Simulation summary

alpha-CTa2 (P = 7.5 GPa) was studied in r²SCAN, where its V/N equals 13 Å^3/atom. As measured, CTa2 (P-3m1) at ambient pressure has a volume of 13.77 Å³/atom (293 K, diffraction).

Within rVV10, TiSHI (R3m, No. 160) is found to have a conduction-band effective mass of 1.33 m0.

CdSe (Fm-3m) (+5.4% shear strain between [110] and [001]) was studied in WC, where its average DOS within approximately ±0.2 eV of the Fermi level equals 0.282 states/eV per atom, its Fermi velocity averaged over the Fermi surface equals 4.304 10⁵ m/s, its strain-induced change in total energy equals 5.394 meV atom⁻¹ and its shear stress equals 1.431 GPa.

Within LDA, ordered Cs0.4Na0.6Br (C2/m, No. 12) (remark: doubtful: it includes the strain energy of another functional's geometry) is found to have a formation enthalpy of -1.9 eV atom⁻¹.

Within r²SCAN, the lutetium bismuth oxide Lu2Bi4O9 (C2, No. 5) (in the La2Bi4O9 lattice) (remark: doubtful) is found to have a hole effective mass mh* harmonically averaged over directions of 2.921 m0.

Within GGA-PBEsol, DyNi2Pb intermetallic (Fm-3m, No. 225) is found to have a formation enthalpy of -0.3 eV atom⁻¹.

Within r²SCAN, scandium(III) sulfide (Fddd, No. 70) (P = 1 GPa) (remark: doubtful) is found to have a conduction-band effective mass of 0.47 m0.

Within GGA-PBEsol, ordered In0.75Ga0.25P0.25As0.75 (Cm, No. 8) (biaxial ε∥ = +1%, (001) plane) is found to have a V/N of 26 Å^3/atom.

Within MACE-MPA-0 (machine-learned potential), Ni7Ag2 intermetallic (P-62m, No. 189) is found to have a Hill-averaged shear modulus GH of 16.42 GPa, a polycrystalline Young's modulus (Hill) of 47.29 GPa, an elastic stiffness c11 of 159.2 GPa, an elastic stiffness c12 of 153.7 GPa, an elastic stiffness c13 of 70.19 GPa and an elastic stiffness c33 of 281.3 GPa.

FeAu intermetallic (Pm-3m, No. 221) was studied in WC (remark: not the ground state; doubtful), where its Fermi velocity averaged over the Fermi surface equals 2.783 10⁵ m/s.

C10H8N2 (P21/c, No. 14) (+2% axial strain in the [001] direction) was studied in RS-DDH, where its theoretical E_gap equals 5.8 eV.

Within GGA-PBEsol, MoNi5Al4 intermetallic (P4/mmm, No. 123) (biaxial ε∥ = +1%, (001) plane) is found to have a V/N of 12 Å^3/atom.